2H-ZnS, under +1.5% shear between [0001] and [1-100]; SG4; theoretical band gap: 2.20 eV [measured: unstrained ZnS (2H, P63mc): band gap = 3.91 eV (2 K, gap at Gamma)]
HfSnO4 (Cmmm, no. 65), under an applied pressure of 5 GPa; mBJ; theoretical band gap: 4.17 eV
rock salt LiBr (Fm-3m, no. 225); GW (G0W0@PBEsol); theoretical band gap: 7.23 eV [measured: band gap = 7.6 eV (rock salt, mostly low-temperature values)]
Ba2ScNbO6 (C2/m, no. 12), lattice parameters set to Sr2ScNbO6 values; HSE06 hybrid DFT; theoretical band gap: 4.36 eV
FrRbLuInI6 (F-43m, no. 216); HLE16; theoretical band gap: 3.41 eV
LiLaYC3O9F (P3m1); RS-DDH; theoretical band gap: 7.47 eV
Ti3InC (Cmmm, no. 65); HSEsol+SOC; theoretical band gap: 0.00 eV
SrAsH (P2_1/m, no. 11), ε_biax = +0.8% in the (010) plane; DD-RSH-CAM; theoretical band gap: 1.45 eV
NbS (P6_3/mmc, no. 194), initial structure: wurtzite; PBEsol+SOC; theoretical band gap: 0.00 eV
4H-SiC (P63mc); ωB97X; theoretical band gap: 8.19 eV [measured: band gap = 3.28 eV (4H, p-type)]
ZnAl2O4 spinel (Fd-3m, no. 227), -2.25% uniaxial deformation along [110], cell otherwise fixed; HSE06 hybrid DFT; theoretical band gap: 6.07 eV
MgSc3Ag2 (P4/mmm, no. 123), lattice parameters set to MgSc3Pd2 values; HSE06 hybrid DFT; theoretical band gap: 0.00 eV
RbLi2As (R-3m, no. 166), lattice parameters set to RbLi2Sb values; HSE06 hybrid DFT; theoretical band gap: 1.04 eV
RbNaS (P4/nmm, no. 129); r²SCAN+D3(BJ)-ATM; theoretical band gap: 3.05 eV
AgCuIn2Se4 (I-4, no. 82), under an applied pressure of 4 GPa; HSE06 hybrid DFT; theoretical band gap: 0.97 eV [measured: AgCuIn2Se4 (alloy, I-42d): band gap = 1.09 eV (film, 300 K, optical transmission)]
monoclinic wolframite-type CuWO4 (P2/c, no. 13); DFT-LDA (remark: not the ground state); theoretical band gap: 0.00 eV [measured: CuWO4 (phase not stated): band gap = 2.3 eV (approximate, n-type)]
Rb3Cd2Cl7 (I4/mmm); HISS+SOC; theoretical band gap: 4.58 eV
γ-TaNO; DD-r²SCANH; theoretical band gap: 3.66 eV [measured: band gap = 2.03 eV (powder, optical)]
SrThBr6 (C2/m, no. 12), lattice parameters set to CaThBr6 values; optB86b-vdW; theoretical band gap: 3.83 eV
full-Heusler NbFe2Al, (110) biaxial strain, ε∥ = +2%, ε⊥ = 0; HSE06 hybrid DFT; theoretical band gap: 1.02 eV
dolomite (CaMgC2O6), +1.5% uniaxial strain parallel to [0001]; DD-RSH-CAM; theoretical band gap: 10.14 eV
ZnIn2SiO6 (R-3, no. 148); DD-RSH-CAM; theoretical band gap: 4.75 eV
SrMg (Pmma); HSE06 hybrid DFT; theoretical band gap: 0.00 eV
Al5PAs2Sb2 (R3m, no. 160); HISS; theoretical band gap: 1.48 eV